Ga2B3P5 [#44], -1.2% uniaxial deformation along [001] by PET-OMAD-S+D3(BJ) (machine-learned potential) => average volume per atom 14.1 A^3/atom
alpha-Ta, biaxially strained by +1% in the (001) plane by PBEsol => average volume per atom 17.8 A^3/atom; vs lab value: unstrained Ta (Im-3m): volume 18.06 Å³/atom (diffraction)
GeSi3C3Sn [#8], biaxially strained by +0.5% in the (100) plane by r2SCAN => average volume per atom 13.9 A^3/atom
Cu2V6CO [#123], biaxially strained by +3% in the (001) plane by PBE => average volume per atom 12.5 A^3/atom
Pb3As2O8 [C2] by PET-OMAD-S (machine-learned potential) => average volume per atom 15.3 A^3/atom; vs lab value: Pb3As2O8 (P21/c): volume 15.04 Å³/atom (diffraction)
AlGaNP [#26], biaxially strained by +1.5% in the (001) plane by RPBE+D3 => average volume per atom 15.9 A^3/atom
SnGeSi6 [#111] by GFN1-xTB (tight binding) => average volume per atom 23.3 A^3/atom
fluorite-type CoSi2 [#225] by r2SCAN => average volume per atom 12.5 A^3/atom; vs lab value: volume 12.87 Å³/atom (diffraction)